Computed values

Compound  Symmetry  Case  Functional  Remark  Work function [eV]  lab value
B20 NiSi  -  (001)-oriented surface, 8.9 Å film  GGA-PBEsol  -  4.79  NiSi (Pnma): work function 4.84 eV (approximate value)
MoRu  #187  (11-20)-oriented surface, 5.5 Å film  GGA-PBEsol  -  4.43  -
CNNb$_2$  #187  (11-20)-oriented surface, 4.5 Å film  GGA-PBEsol  -  3.98  -
Bi$_2$GaIn  -  (001)-oriented film, about 15 Å thick  GGA-PBEsol  -  4.42  -
CSi$_9$  #160  (11-20)-oriented surface, 7.4 Å film  r²SCAN  -  5.12  -
LaIn3  Pm-3m  (111) surface, 8.3 Å film  GGA-PBE  -  3.54  -
Pb$_2$SeTe  #166  (11-20)-oriented surface, 6.6 Å film  HSE03  doubtful: the step to a band edge, which was taken from another method's bands, may not hold here  4.45  -
Ge$_2$Si$_4$W$_3$  #12  (010)-oriented surface, 9.2 Å film  GGA-PBE  -  4.50  -
Al$_3$Pt$_2$  #164  (10-10)-oriented surface, 14.6 Å film  GGA-PBEsol  -  4.70  -
Cu2ZnPbS4  I-4  (100) surface, 13.9 Å film  GGA-PBE  -  5.41  -
3R-NbS$_2$  #160  two-dimensional crystal, 2 layers  optB88-vdW  -  6.32  -
GaAl3  P21/m  (100) surface, 13.3 Å film  GGA-PBE  -  4.15  -
Se$_2$Ta  #194  two-dimensional crystal, 5 layers  r2SCAN+D3(BJ)-ATM+SOC  -  5.51  Se2Ta (P63/mmc): work function 5.5 eV (film, 4 layers, in-situ ultraviolet photoemission)
rock-salt ScS  Fm-3m  (001) surface, 12.9 Å film  GGA-PBE  -  2.82  -
MoSi2-type PdTi$_2$  -  (110)-oriented surface, 4.4 Å film  LDA  -  4.12  -
AgAu$_2$  #71  (010)-oriented surface, 8.2 Å film  PW91  -  4.68  -